In the lab, InSe (layered, R3m) shows an electron affinity of 4.45 eV (few layers). PBE0@PBE gives an isolated sheet of indium(II) selenide (No. 160) (3-layer slab) an electron affinity of 4.17 eV.

PW91 gives the (112̄0) surface plane of In₃PAs₂ (No. 156) (8.5-Å-thick slab) an electron affinity of 4.04 eV.

HSE06 predicts that an isolated sheet of Bi₃SbTe₃Se₃ has an electron affinity of 4.71 eV.

PBE predicts that the (112̄0) surface plane of GaBP₂ (No. 156) (5.3-Å-thick slab) has an electron affinity of 5.21 eV.